Simulation summary

Ti2TaNbN4 in I4/mmm
functional: PBEsol
lattice constant a: 4.307 angstrom
cell length c: 8.577 angstrom
ρ_calc: 8.885 g/cm^3
mean distance to the closest neighbouring atom: 2.139 angstrom

Ga2S2Te in Cc, +3% uniaxial strain along [100]
functional: HSE06
lattice constant a: 11.98 angstrom
b-axis length: 7.050 angstrom
cell length c: 7.519 angstrom
ρ_calc: 4.087 g/cm^3
mean distance to the closest neighbouring atom: 2.323 angstrom
shortest S–neighbor distance in the first coordination shell: 2.219 angstrom

zinc-blende BeSe in F-43m, at 5 GPa
functional: r²SCAN
lattice constant a: 5.066 angstrom
ρ_calc: 4.495 g/cm^3
mean distance to the closest neighbouring atom: 2.194 angstrom
shortest Be–neighbor distance in the first coordination shell: 2.194 angstrom
longest Be bond length in the first coordination shell: 2.194 angstrom
volume change: -5.473 %
measured: BeSe (sphalerite, F-43m) at ambient pressure: a = 5.139 Å (298 K), density 4.315 g/cm³

Hf3S5Te in P31m
functional: r2SCAN+rVV10
lattice constant a: 6.380 angstrom
cell length c: 6.237 angstrom
ρ_calc: 6.218 g/cm^3
mean distance to the closest neighbouring atom: 2.572 angstrom

Hf3C2N in P-3m1
functional: r²SCAN
lattice constant a: 3.258 angstrom
cell length c: 7.978 angstrom
ρ_calc: 12.99 g/cm^3
mean distance to the closest neighbouring atom: 2.281 angstrom

AlNbO4 in F-43m
functional: r²SCAN
lattice constant a: 8.273 angstrom
ρ_calc: 2.157 g/cm^3
mean distance to the closest neighbouring atom: 1.762 angstrom
shortest Al–neighbor distance in the first coordination shell: 1.747 angstrom
longest Al bond length in the first coordination shell: 1.747 angstrom

Ti2ZrMoC4 in Pmmm
functional: r²SCAN
lattice constant a: 3.125 angstrom
b-axis length: 4.431 angstrom
cell length c: 6.290 angstrom
ρ_calc: 6.311 g/cm^3
mean distance to the closest neighbouring atom: 2.188 angstrom

NbIr3 in Pm-3m
functional: r²SCAN
lattice constant a: 3.899 angstrom
ρ_calc: 18.75 g/cm^3
mean distance to the closest neighbouring atom: 2.757 angstrom
mean separation ⟨d⟩ between iridium and its 12 closest neighbors: 2.757 angstrom
measured: a = 3.89 Å (diffraction), density 18.8 g/cm³ (L12)

In2AlN3 in P3m1, -1.5% uniaxial strain along [0001]
functional: r²SCAN
lattice constant a: 3.394 angstrom
cell length c: 8.262 angstrom
ρ_calc: 6.018 g/cm^3
mean distance to the closest neighbouring atom: 2.011 angstrom
shortest In–neighbor distance in the first coordination shell: 2.114 angstrom
longest In bond length in the first coordination shell: 2.173 angstrom

vacancy-ordered double perovskite Cs2GeCl6
functional: HSE06
lattice constant a: 10.49 angstrom
ρ_calc: 3.174 g/cm^3
mean distance to the closest neighbouring atom: 2.620 angstrom
measured: a = 10.21 Å (I1_1), density 3.45 g/cm³ ((NH4)2PtCl6 type, single crystal)

10H-SiC in P3m1, at 8 GPa
functional: r²SCAN
lattice constant a: 3.045 angstrom
cell length c: 24.91 angstrom
ρ_calc: 3.330 g/cm^3
mean distance to the closest neighbouring atom: 1.864 angstrom
shortest Si–neighbor distance in the first coordination shell: 1.863 angstrom
longest Si bond length in the first coordination shell: 1.873 angstrom
measured: SiC (10H, P3m1) at ambient pressure: a = 3.08, c = 25.18 Å; SiC (phase not stated) at ambient pressure: density 3.21 g/cm³ (300 K)

LaCeIr2Ga6 in Amm2, -1% biaxial strain in the (001) plane
functional: r²SCAN
lattice constant a: 6.010 angstrom
b-axis length: 6.013 angstrom
cell length c: 10.66 angstrom
ρ_calc: 9.322 g/cm^3
mean distance to the closest neighbouring atom: 2.596 angstrom
shortest La–neighbor distance in the first coordination shell: 3.167 angstrom

GeBr2 in P-3m1
functional: r2SCAN+rVV10
lattice constant a: 3.989 angstrom
cell length c: 6.326 angstrom
ρ_calc: 4.428 g/cm^3
mean distance to the closest neighbouring atom: 2.812 angstrom
mean separation ⟨d⟩ between bromine and its 3 closest neighbors: 2.812 angstrom

LiCdInSe3 in Cm, +1.2% biaxial strain in the (001) plane
functional: r²SCAN
lattice constant a: 14.26 angstrom
b-axis length: 4.286 angstrom
cell length c: 5.937 angstrom
ρ_calc: 4.763 g/cm^3
mean distance to the closest neighbouring atom: 2.569 angstrom
shortest Se–neighbor distance in the first coordination shell: 2.515 angstrom

Sn7GeAs8Se8 in P2, at 3 GPa
functional: r2SCAN+D3(BJ)
lattice constant a: 5.315 angstrom
b-axis length: 11.11 angstrom
cell length c: 10.61 angstrom
ρ_calc: 5.657 g/cm^3
mean distance to the closest neighbouring atom: 2.476 angstrom
shortest As–neighbor distance in the first coordination shell: 2.438 angstrom

Bi4SeTe5 in R-3m
functional: r2SCAN+rVV10
lattice constant a: 4.347 angstrom
cell length c: 62.22 angstrom
ρ_calc: 7.597 g/cm^3
mean distance to the closest neighbouring atom: 3.077 angstrom
shortest Se–neighbor distance in the first coordination shell: 3.103 angstrom
longest Se bond length in the first coordination shell: 3.103 angstrom